Simulation summary

| crystal | space group | system | theory | remark | result | experiment |
|---|---|---|---|---|---|---|
| SrSnSO6 | P312 | - | HSE06 hybrid DFT | - | formation energy -1.62 eV per atom | - |
| SrCa2TeO6 | R-3 | - | GW (G0W0 from HSE06) | - | computed band gap 6.43 eV | - |
| ordered Sn0.75Ge0.25Se | Cm | - | rVV10 | - | hole mass (harmonic mean over directions) 0.624 m_e; shear modulus (Hill average) 5.79 GPa; Young's modulus (Hill average) 15.63 GPa; highest zone-centre vibration of the computed cell 213.0 cm⁻¹; energy of mixing from GeSe and SnSe in the I4/m structure 4.651 meV/atom; Poisson's ratio (Hill average) 0.349 | - |
| SrMgLa2 | Pmm2 | - | r2SCAN meta-GGA | - | density 4.362 g/cm³; mean distance to the nearest neighbour 3.475 Å; lattice constant a 3.834 Å; lattice constant b 4.853 Å; lattice constant c 7.973 Å; mean distance from the Sr site to its 12 nearest neighbours 3.877 Å | - |
| 1T-PtS2 | P-3m1 | - | HSE06+D3 | - | volume 18.6 Å³ per atom | volume 18.26 Å³/atom (diffraction) |
| Y3RuZn2 | P4/mmm | - | SevenNet-0 (machine-learned potential) | - | bulk modulus 75 GPa | - |
| Zn2AsBr | I-42d | - | DFT (PBEsol) | - | formation energy -0.41 eV per atom | - |
| Sc2GeSe | R-3m | - | HSE06 hybrid DFT | - | volume 20.9 Å³ per atom | - |
| SrHfF6 | Fm-3m | started as R-3 | rev-vdW-DF2 | - | energy relative to the Fm-3m structure 0.00 meV/atom | - |
| TaPt2S2Se4 | P3m1 | - | rVV10 | - | formation energy -0.52 eV per atom | - |
| SrIrF6 | R-3 | - | DFT (PBEsol) | - | mean distance to the nearest neighbour 1.996 Å | - |
| divanadium hydride | C222 | on the lattice of Ta2H | r2SCAN meta-GGA | - | computed band gap 0.00 eV | unstrained VH0.5 (alloy): band gap 0 eV (a metal, no gap) |
| silver aluminium sulfide | R-3m | -1.2% uniaxial strain along [1-100] | r2SCAN meta-GGA | - | energy relative to the unstrained cell 0.896 meV/atom; uniaxial stress, positive in tension -1.176 GPa | - |
| CuGaSeS | Cc | - | r2SCAN meta-GGA | - | formation energy -0.64 eV per atom | - |
| Ir2NiCuAl4 | Cmmm | - | AM05 | - | density of states within about 0.2 eV of the Fermi level 0.293 states/eV per atom | - |
| Mg2LaZn2 | Fmmm | - | HSE06 hybrid DFT | - | computed band gap 0.00 eV | - |
| Ba5P4 | Cmce | +3% biaxial strain in the (001) plane, other dimensions held | r2SCAN meta-GGA | - | mean electronic relative permittivity 7.923; long-wavelength refractive index (mean over directions) 2.815 | - |
| MgZn2SeTe2 | Imm2 | +4.5% shear strain between [100] and [010] | MN15 | - | computed band gap 3.45 eV | - |
| ZrPtSn | P-62m | - | WC | doubtful: the average over energy may be far from the value at the Fermi level itself, and can even change the other way | density of states within about 0.2 eV of the Fermi level 0.627 states/eV per atom | - |
| Rb2LiBi | Cmcm | -1% biaxial strain in the (001) plane | DFT (PBEsol) | without LO-TO splitting | highest zone-center phonon 411 cm⁻¹ | - |
| YScIn2N4 | P4mm | -2% biaxial strain in the (001) plane | DFT (PBEsol) | - | volume 12.4 Å³ per atom | - |
| CaCoOS | Cmc21 | +4.5% shear strain between [010] and [100] | r²SCAN+rVV10 | - | largest spin moment on one atom 2.240 μB; energy relative to the unstrained cell 4.084 meV/atom; shear stress 1.766 GPa | unstrained CaCoOS (P63mc): ordered moment 2.72 μB (for Co, 8 K, neutron powder diffraction) |
| HfAgGa | P-6m2 | - | PET-OMat-S (machine-learned potential) | - | elastic constant C44 48.83 GPa; highest zone-centre vibration of the computed cell 209.3 cm⁻¹; Poisson's ratio (Hill average) 0.301; longitudinal speed of sound in a polycrystal 4.151 km/s; transverse speed of sound in a polycrystal 2.213 km/s; elastic Debye temperature 279.8 K | - |
| Al7P4Sb3 | R3 | - | DFT (PBEsol) | - | volume 23.8 Å³ per atom | - |
| YLuTaAsO8 | I-4m2 | - | PET-OMAD-S (machine-learned potential) | - | lowest optical phonon at the zone centre (negative if imaginary) 74.75 cm⁻¹ | - |
| NaAg2TlCl6 | R3 | - | GW (G0W0 from r²SCAN) | - | computed smallest direct gap 2.496 eV | - |
| ScPd5P | P4/mmm | - | DFT (PBEsol) | - | volume 15.0 Å³ per atom | - |
| MoAl5 | Amm2 | - | HSE06 hybrid DFT | - | formation energy -0.09 eV per atom | - |
| calcium fluoride | Pnnm | - | r²SCAN+D3(BJ) | - | computed band gap 7.50 eV | CaF2 (Fm-3m): band gap 12.5 eV |
| InGeGaTe3 | Fmm2 | - | DFT-LDA | - | density of states within about 0.4 eV of the Fermi level 0.379 states/eV per atom | - |
| ordered AlAs0.2Sb0.8 | I-4 | - | r2SCAN meta-GGA | - | hole mass (harmonic mean over directions) 0.215 m_e | - |
| TaZnGaMg | I-4m2 | on the lattice of TaZnGaAl | DFT (PBEsol) | without LO-TO splitting | highest zone-center phonon 397 cm⁻¹ | - |